Computed values

compound & symmetry & case & functional & remark & result & experiment \\
\hline
NbO & Pm-3m & +6.75% shear strain between [001] and [110] & r²SCAN & - & electronic density of states near the Fermi level (within about 0.2 eV) 0.370 states/eV per atom; strain energy 21.17 meV per atom; shear stress component 7.974 GPa & - \\
VMoMnGe & F$\bar{4}$3m, No. 216 & - & r²SCAN & not the ground state; doubtful & electronic density of states near the Fermi level (within about 0.2 eV) 0.550 states/eV per atom; average v$_{F}$ 2.728 10⁵ m/s; DOS spin polarization near E$_{F}$ -80.99 %; largest local spin magnetic moment μ$_{spin}$ 2.697 Bohr magnetons & - \\
Ti6C & P-31m & on the lattice of Hf6C & HSE06 & - & electronic density of states near the Fermi level (within about 0.2 eV) 0.323 states/eV per atom & - \\
MgCu$_{2}$ZnO$_{4}$ & Pmm2, No. 25 & - & rev-vdW-DF2 & - & electronic density of states near the Fermi level (within about 0.2 eV) 0.335 states/eV per atom; DOS spin polarization near E$_{F}$ -9.23 %; largest local spin magnetic moment μ$_{spin}$ 0.307 Bohr magnetons & - \\
Ba$_{2}$TiNbO$_{6}$ & P4/mmm, No. 123 & shear strain of +3.38% between the [100] and [001] directions & PBEsol & - & electronic density of states near the Fermi level (within about 0.2 eV) 0.204 states/eV per atom; strain energy 4.762 meV per atom; shear stress component 3.461 GPa & - \\
Zr3GaN & Cmcm & -1% uniaxial strain along [001] & PBEsol & - & electronic density of states near the Fermi level (within about 0.2 eV) 0.614 states/eV per atom; strain energy 1.265 meV per atom; axial stress under uniaxial loading (tensile positive) -2.408 GPa & - \\
Zr$_{2}$PdCu & P4/mmm, No. 123 & ε_[110] = +1%, uniaxial & PBEsol & - & electronic density of states near the Fermi level (within about 0.2 eV) 1.054 states/eV per atom; average v$_{F}$ 3.508 10⁵ m/s; strain energy 0.496 meV per atom; axial stress under uniaxial loading (tensile positive) 0.876 GPa & - \\
Mn$_{4}$GaC$_{2}$As & P$\bar{6}$m2, No. 187 & FM state & r²SCAN & - & electronic density of states near the Fermi level (within about 0.2 eV) 0.479 states/eV per atom; DOS spin polarization near E$_{F}$ -18.96 %; largest local spin magnetic moment μ$_{spin}$ 2.604 Bohr magnetons & - \\
Ta$_{2}$Ag$_{3}$ & I4/mmm, No. 139 & same cell size and shape as Ta$_{2}$Cu$_{3}$ & HSE06 & - & electronic density of states near the Fermi level (within about 0.2 eV) 0.495 states/eV per atom & - \\
W$_{2}$RuPt$_{2}$Si$_{4}$ & P3m1, No. 156 & - & OFR2 & - & electronic density of states near the Fermi level (within about 0.2 eV) 0.406 states/eV per atom & - \\
ZrIrNiSn & R3m, No. 160 & +2.4% [11$\bar{2}$0] uniaxial strain, lateral dimensions fixed & vdW-DF-cx & - & electronic density of states near the Fermi level (within about 0.2 eV) 0.743 states/eV per atom; average v$_{F}$ 3.103 10⁵ m/s & - \\
MgHfPd$_{2}$ & Fm$\bar{3}$m, No. 225 & - & r²SCAN & - & electronic density of states near the Fermi level (within about 0.2 eV) 0.543 states/eV per atom; average v$_{F}$ 6.390 10⁵ m/s; VRH shear modulus G 43.64 GPa; Hill Young's modulus E$_{H}$ 118.5 GPa; elastic tensor component C$_{11}$ 179.2 GPa; elastic tensor component C$_{12}$ 119.5 GPa & - \\
h-zirconium ruthenium phosphide & - & - & LAK & doubtful: the average over energy may be far from the value at the Fermi level itself, and can even change the other way & electronic density of states near the Fermi level (within about 0.2 eV) 0.593 states/eV per atom & - \\
1T-chromium ditelluride & P$\bar{3}$m1, No. 164 & - & TPSS & - & electronic density of states near the Fermi level (within about 0.2 eV) 0.484 states/eV per atom; average v$_{F}$ 5.561 10⁵ m/s; DOS spin polarization near E$_{F}$ 38.64 %; largest local spin magnetic moment μ$_{spin}$ 2.851 Bohr magnetons & - \\
Fe3Al & Fm-3m & +0.75% uniaxial strain along [110] & r²SCAN & doubtful: the cells may differ in a second way, such as a distortion that only some of them made, so their differences needn't come from the stated change & electronic density of states near the Fermi level (within about 0.2 eV) 0.601 states/eV per atom; average v$_{F}$ 4.161 10⁵ m/s; DOS spin polarization near E$_{F}$ -43.51 %; largest local spin magnetic moment μ$_{spin}$ 2.637 Bohr magnetons; orbital magnetic moment of the most magnetic element 0.056 Bohr magnetons; strain energy -9.422 meV per atom & unstrained Fe3Al (Fm-3m): ordered moment = 2.18 μB (for Fe) \\
Cr$_{6}$IrRh & Pm$\bar{3}$, No. 200 & biaxially strained by -2% in the (001) plane & v2-sregTM & - & electronic density of states near the Fermi level (within about 0.2 eV) 1.488 states/eV per atom & - \\
ZrPd$_{5}$In & P4/mmm, No. 123 & - & HSE06 & - & electronic density of states near the Fermi level (within about 0.2 eV) 0.173 states/eV per atom; VRH shear modulus G 58.72 GPa; Hill Young's modulus E$_{H}$ 154.8 GPa; elastic tensor component C$_{11}$ 203.4 GPa; elastic tensor component C$_{12}$ 104.0 GPa; elastic tensor component C$_{13}$ 120.9 GPa & - \\
TiPtGe$_{2}$ & Pmc2$_{1}$, No. 26 & ε_[010] = -1.5%, uniaxial & r²SCAN & - & electronic density of states near the Fermi level (within about 0.2 eV) 0.489 states/eV per atom & - \\
WC-type zirconium monotelluride & - & - & v2-sregTM & - & electronic density of states near the Fermi level (within about 0.2 eV) 0.158 states/eV per atom; average v$_{F}$ 2.635 10⁵ m/s & - \\
Mn3Al2Si & Cmmm & on the lattice of Mn3Al2Ge & HSE06 & - & electronic density of states near the Fermi level (within about 0.2 eV) 0.425 states/eV per atom; DOS spin polarization near E$_{F}$ -46.15 %; largest local spin magnetic moment μ$_{spin}$ 3.413 Bohr magnetons & - \\
AuAg$_{4}$In & Cmmm, No. 65 & - & AM05 & - & electronic density of states near the Fermi level (within about 0.2 eV) 0.281 states/eV per atom & - \\
RhIn$_{2}$ & Fm$\bar{3}$m, No. 225 & - & LDA+SOC & - & electronic density of states near the Fermi level (within about 0.2 eV) 0.529 states/eV per atom & - \\
Sc$_{5}$P$_{4}$S & I4/mmm, No. 139 & - & r2SCAN+rVV10 & - & electronic density of states near the Fermi level (within about 0.2 eV) 0.189 states/eV per atom & - \\
Hf$_{7}$In & Cmmm, No. 65 & under an applied pressure of 3 GPa & r²SCAN & - & electronic density of states near the Fermi level (within about 0.2 eV) 1.013 states/eV per atom & - \\
MoNi$_{5}$ & P$\bar{6}$2m, No. 189 & under an applied pressure of 10 GPa & OFR2 & - & electronic density of states near the Fermi level (within about 0.2 eV) 1.100 states/eV per atom & - \\
TaNbCo$_{3}$Al$_{3}$ & P4mm, No. 99 & (001) in-plane biaxial strain of +2%, no out-of-plane cell relaxation & MS-B86bl & - & electronic density of states near the Fermi level (within about 0.2 eV) 0.979 states/eV per atom; strain energy 12.36 meV per atom; average in-plane stress (σ$_{xx}$ + σ$_{yy}$)/2 (tensile > 0) 6.884 GPa & - \\
Ag$_{2}$CeN$_{2}$ & P$\bar{3}$m1, No. 164 & biaxially strained by +1.2% in the (0001) plane & optB88-vdW & - & electronic density of states near the Fermi level (within about 0.2 eV) 0.140 states/eV per atom & - \\
Ca$_{2}$Ir$_{3}$As$_{4}$ & P4mm, No. 99 & - & mBEEF & - & electronic density of states near the Fermi level (within about 0.2 eV) 0.344 states/eV per atom & - \\
BaSrMnZn2As2O2 & I4mm & +0.5% biaxial strain in the (001) plane & r²SCAN & - & electronic density of states near the Fermi level (within about 0.2 eV) 0.057 states/eV per atom; DOS spin polarization near E$_{F}$ 40.68 %; largest local spin magnetic moment μ$_{spin}$ 4.351 Bohr magnetons; strain energy 0.514 meV per atom; average in-plane stress (σ$_{xx}$ + σ$_{yy}$)/2 (tensile > 0) 0.921 GPa & - \\
Ag$_{4}$Au$_{5}$Zn & P2/m, No. 10 & - & r²SCAN & - & electronic density of states near the Fermi level (within about 0.2 eV) 0.263 states/eV per atom; VRH shear modulus G 22.66 GPa; Hill Young's modulus E$_{H}$ 64.11 GPa; Voigt-Reuss-Hill Poisson ratio ν$_{VRH}$ 0.415; v$_{L}$ (polycrystal) 3.285 km/s; v$_{t}$ (polycrystal) 1.254 km/s & - \\
WV4 & I4/m & - & PBEsol & - & electronic density of states near the Fermi level (within about 0.2 eV) 1.370 states/eV per atom & - \\
SrZrPI & R3m, No. 160 & - & LDA & doubtful: the average over energy may be far from the value at the Fermi level itself, and can even change the other way & electronic density of states near the Fermi level (within about 0.2 eV) 0.429 states/eV per atom & - \\